## CrB-type ScSi, under 2.5 GPa
r²SCAN-L results
calculated band gap Eg: 0.0 eV
expt.: ScSi (Cmcm) at ambient pressure: band gap = 0 eV (metallic, no gap)

## Ca2As3PN8 (P1, #1)
PBEsol results
CBM effective mass: 0.45 mₑ

## Ga2Fe6C (P4/mmm, #123)
PBEsol results
formation enthalpy: -0.1 eV atom⁻¹

## BiNa7O6 (R3, #146)
PBEsol results
remark: doubtful
orientationally averaged effective hole mass (harmonic average): 7.916 mₑ

## Pt2Mo (I4/mmm, #139)
mTASK results
average DOS within approximately ±0.2 eV of the Fermi level: 0.658 states/eV per atom
avg. Fermi velocity vF: 2.575 10⁵ m/s

## CaZr2Pt3 (P4/mmm)
MACE-MPA-0 (machine-learned potential) results
remark: without LO-TO splitting
top zone-centre optical mode: 183 cm-1

## NiHfSi (P4/nmm, #129)
PET-OMat-S (machine-learned potential) results
remark: without LO-TO splitting
top zone-centre optical mode: 367 cm-1

## MoMgO4 (I4_1/amd, #141)
r²SCAN+rVV10 results
density ρ: 4.125 g/cm3
mean nearest-neighbor separation: 1.809 Å
lattice parameter a: 6.712 Å
c: 6.585 Å
shortest Mo nearest-neighbor distance: 1.764 Å

## Al4GaSb3As2 (R3m, #160)
LDA results
formation enthalpy: -0.2 eV atom⁻¹

## ordered Sr0.5Ca0.5Ag (Fm-3m, #225)
PET-MAD-S 1.6 (machine-learned potential) results
shear modulus (VRH average): 15.76 GPa
Young's modulus E in the Hill approximation: 41.68 GPa
elastic stiffness coefficient c11: 57.93 GPa
elastic stiffness coefficient c12: 29.58 GPa
elastic stiffness coefficient c44: 16.92 GPa
ν_VRH: 0.322

## Ir4ZrMg3 (Im-3m, #229)
optB88-vdW results
volume per atom: 16 A^3/atom

## infinite-layer NiLaO2, (100)-plane biaxial strain: -2%
LDA (VWN) results
net magnetic moment μ: 0.0 μ_B/atom

## PtO2 (R-3m, #166)
optPBE-vdW results
wavenumber of the lowest-lying optical phonon at the Brillouin zone centre (negative if imaginary): 485.7 cm-1

## In5P2AsN2 (R3m, #160)
PBEsol results
formation enthalpy: 0.1 eV atom⁻¹

## Hf2ZrN (Cmmm), +1.2% uniaxial strain along [010]
HSE06 results
volume per atom: 18 A^3/atom

## IrRuMnNb (F-43m, #216), (111)-plane biaxial strain: +0.5%
PBEsol results
volume per atom: 15 A^3/atom

## geikielite (TiMgO3) (R-3, #148)
PBEsol+DMFT results
largest local d moment surviving at long times in the paramagnet: 0.000 Bohr magnetons
largest equal-time local magnetic moment of any d shell: 1.169 Bohr magnetons

## GeV2C2Sn (P3m1, #156)
HSE06 results
average DOS within approximately ±0.2 eV of the Fermi level: 0.173 states/eV per atom
spin polarization near the Fermi level: 38.67 %
largest atomic spin magnetic moment: 1.759 Bohr magnetons

## SnCu2Br6 (R-3, #148), under 4 GPa
HSE06+D3 results
relative volume variation: -16.59 %

## In3VZr2 (R-3m, #166), fixed Zr2VAl3 cell
HSE06 results
average DOS within approximately ±0.2 eV of the Fermi level: 0.332 states/eV per atom
spin polarization near the Fermi level: 13.36 %
largest atomic spin magnetic moment: 2.079 Bohr magnetons

## Y3ZrCo6Al2 (R3m)
r²SCAN+rVV10 results
formation enthalpy: -0.2 eV atom⁻¹

## SnCdCu2SeTe3 (Cm, #8)
PBEsol results
wavenumber of the lowest-lying optical phonon at the Brillouin zone centre (negative if imaginary): 42.23 cm-1

## Nb2KCsO6 (R3m, #160)
r2SCAN results
CBM effective mass: 1.48 mₑ

## Al2NiCo (Pmc2_1, #26)
HSE06 results
remark: doubtful: it relaxed to a cell whose proportions differ from the given one's by over 8%
formation enthalpy: -0.4 eV atom⁻¹

## Ag2PdY3 (P4/mmm, #123)
PBEsol results
volume per atom: 22 A^3/atom

## wurtzite InAs (P63mc), -1% uniaxial strain along [11-20]
LDA results
volume per atom: 28 A^3/atom
expt.: unstrained InAs (F-43m): volume = 27.79 Å³/atom (diffraction)

## Cu2MgAu (P4/mmm, #123)
HSE06 results
volume per atom: 15 A^3/atom

## CuGePS (R3m, #160)
SevenNet-0 (machine-learned potential) results
formation enthalpy: -0.2 eV atom⁻¹

## Al2ZnSeTe3 (P1, #1), -2.25% uniaxial strain parallel to [001]
r2SCAN results
lattice parameter a: 5.976 Å
b-axis lattice constant: 5.964 Å
c: 6.983 Å
density ρ: 4.749 g/cm3
mean nearest-neighbor separation: 2.515 Å
shortest Te–neighbor distance in the first coordination shell: 2.607 Å

## Mg2SrP2 (I4/mmm, #139)
TM results
orientationally averaged effective hole mass (harmonic average): 0.486 mₑ

## AgAuZr2 (Cmmm, #65)
HSE06 results
remark: doubtful: it relaxed to a cell whose proportions differ from the given one's by over 8%
average DOS within approximately ±0.2 eV of the Fermi level: 0.755 states/eV per atom
avg. Fermi velocity vF: 6.224 10⁵ m/s
shear modulus (VRH average): 42.19 GPa
Young's modulus E in the Hill approximation: 113.4 GPa
ν_VRH: 0.344
speed of sound (longitudinal, polycrystalline): 4.153 km s⁻¹

## Sc2Cu3RhSi4 (C222)
r2SCAN results
volume per atom: 15 A^3/atom